DFT results

formula, symmetry, system, functional, remark, result, measured
cadmium cyanamide (CdCN2), R-3m, uniaxially strained by +1.5% along [1-100], PBEsol, without LO-TO splitting, highest zone-center phonon 2037 cm⁻¹, -
ZnCd4Se5, R3m, -, PET-MAD-S 1.6 (machine-learned potential), -, formation energy -0.77 eV per atom, -
rocksaline MgMoN2, -, (10-10) plane strained biaxially by +4.5%, DD-r²SCANH, -, calculated smallest direct gap 2.066 eV, -
Be2Cd3STe4, Imm2, at p = 2 GPa, WC, -, calculated smallest direct gap 0.943 eV, -
SrSnSeTe, Pmm2, -, OFR2, -, electron effective mass 0.36 electron masses, -
PdAuNi2Sn8, I4/mmm, -, AM05, -, volume 21.6 Å³ per atom, -
Cs2SnCl3Br, I4mm, -, PBEsol, -, hole mass (harmonic mean over directions) 0.197 m_e, -
PbBi2S4, R-3m, -, rVV10, -, volume 27.0 Å³ per atom, PbBi2S4 (Pnma): volume = 24.86 Å³/atom (diffraction)
UNI, P4/nmm, -, vdW-DF2, without LO-TO splitting, highest zone-center phonon 525 cm⁻¹, -
WMoRu4Ir2, Amm2, -, PBEsol, without LO-TO splitting, highest zone-center phonon 246 cm⁻¹, -
low quartz (silica), -, uniaxially strained by +1.5% along [0001], r2SCAN, -, volume 12.8 Å³ per atom, unstrained SiO2 (P3221): volume = 12.56 Å³/atom (diffraction)
LaSn2Ge2, P-3m1, in the LaGa2Ge2 lattice, LDA, -, density of states within about 0.2 eV of the Fermi level 0.606 states/eV per atom, -